Simulation summary

Formula; Space group; Functional; Remark; Result; experimental value
CuN2I; Pmn21; r2SCAN; -; volume 25.8 Å³ per atom; -
cobalt platinum selenide CoPt₂Se₄; C2/m; r2SCAN; -; "density 9.52 g/cm³; energy above competing phases 157 meV/atom; cohesive energy 3.99 eV/atom; states at Fermi level 0.41 per eV per atom"; -
sodium zinc hydride Na₂ZnH₄; P2₁/m; r2SCAN; -; formation energy -0.23 eV per atom; -
ordered Rb₀.₅Li₀.₅MnP; P4mm; r2SCAN+rVV10; -; "density 3.38 g/cm³; energy above competing phases 34 meV/atom; cohesive energy 3.42 eV/atom"; -
Sr₂BN₂I; P6̄m2; r2SCAN+rVV10; or more; hole mass in the heaviest direction 50 mₑ; -
cesium strontium rhenium oxide CsSr₂ReO₆; Pc; r2SCAN; -; formation energy -2.43 eV per atom; -
PdCl3; C2/c; r2SCAN+rVV10; -; "largest atomic moment 0.88 μB; magnetisation 0.13 T"; -
Li₁₃Sb₃Te₂; I4/mmm; PBEsol; -; density 3.47 g/cm³; -
Gd-Hg-Tl compound GdHg₃Tl₂; P6₃22; r2SCAN; -; "density 12.16 g/cm³; energy above competing phases 131 meV/atom; cohesive energy 1.74 eV/atom; states at Fermi level 0.53 per eV per atom"; -
Sr-Ag compound SrAg; Pnma; r2SCAN; -; volume 31.6 Å³ per atom; volume = 31.64 Å³/atom (diffraction)
Sb₃B₃O₆(BO₃)₂; Cm; PBE; -; formation energy -1.94 eV per atom; -
rubidium gold molybdenum fluoride RbAuMo₂F₆; Fm3̄m; r2SCAN+U; -; formation energy -2.06 eV per atom; -
RbSe; P-62m; PBE; -; net magnetic moment 0.00 μB per atom; -
ZnP2O6; C2/c; PBE0; -; formation energy -2.15 eV per atom; ZnP2O6 (phase not stated): formation enthalpy = -497.9 kcal/mol (single crystal, 298.15 K)
rubidium nickel palladium fluoride Rb₂NiPdF₆; P4/mmm; HSE06; -; theoretical band gap 3.59 eV; -
SiB₄N₅; Imm2; PBE; -; "density 1.73 g/cm³; energy above competing phases 77 meV/atom; cohesive energy 6.71 eV/atom"; -